Calculations on zinc-blende InP (F-43m) (+1.5% biaxial strain in the (111) plane, other dimensions held) with MACE-MPA-0 (machine-learned potential) yield a strain energy of 5.936 meV atom⁻¹ and a mean in-plane normal stress in the tension-positive convention of 2.297 GPa.

With PET-OMAD-S (machine-learned potential), we obtain for rock salt ZrC (Fm$\bar{3}$m) (4 GPa) a mean atomic volume of 12.5 Å³ per atom. In experiments on ZrC (Fm-3m) at ambient pressure, the volume is 12.98 Å³/atom (298 K, diffraction).

With DFT-PBE, we obtain for ordered Si$_{0.125}$Ge$_{0.875}$ (P$\bar{4}$3m) an arithmetic mean of the Voigt and Reuss shear moduli of 45.84 GPa, a VRH-averaged elastic modulus E of 110.4 GPa, a largest normal-mode wavenumber at the simulation cell's Brillouin-zone center of 361.4 cm⁻¹, a ΔH$_{mix}$ from the Fd$\bar{3}$m end members Ge and Si of 11.88 meV atom⁻¹, a Poisson's ratio ν$_{H}$ in the Hill approximation of 0.204 and a H$_{V}$ (empirical estimate) of 6.922 GPa.

Calculations on Ti2CAs (R-3m) with AM05 yield an electronic DOS in a window of about ±0.2 eV centered on the Fermi energy of 0.771 states/eV per atom and an average Fermi velocity of 3.057 10⁵ m/s.

Calculations on Nb3Sb (Pm-3n) (-1.2% uniaxial strain along [001]) with DFT-r2SCAN (remark: doubtful) yield an electronic DOS in a window of about ±0.2 eV centered on the Fermi energy of 0.429 states/eV per atom.

With DFT-r2SCAN, we obtain for rock salt BaS (Fm$\bar{3}$m) a mean atomic volume of 33.4 Å³ per atom. In experiments on it, the volume is 32.58 Å³/atom (diffraction).

With DFT (LDA), we obtain for Hf1 N1 Nb1 (P4/nmm) a formation energy of -1.55 eV atom⁻¹.

Calculations on zinc-blende GaP (F-43m) (at 1 GPa) with HSE06@PBE yield a calculated minimum direct band gap of 2.911 eV. Experimentally, GaP (F-43m) at ambient pressure has a smallest direct gap of 2.88 eV (0 K).

Calculations on N1 W1 (P6$_{3}$/mmc) (cell parameters taken from NbN) with SCAN yield an electronic DOS in a window of about ±0.2 eV centered on the Fermi energy of 0.695 states/eV per atom and an average Fermi velocity of 4.422 10⁵ m/s.

Calculations on NbW2 (P-3m1) with PET-OMAD-S (machine-learned potential) yield a lowest ω$_{opt}$(Γ) (< 0 if imaginary) of 147.4 cm⁻¹.

With rSCAN, we obtain for half-Heusler ScNiSb (F$\bar{4}$3m) a calculated minimum direct band gap of 1.381 eV.

Calculations on Al2 Ru3 Ti1 (P4/mmm) with MACE-MPA-0 (machine-learned potential) yield a mean atomic volume of 13.9 Å³ per atom.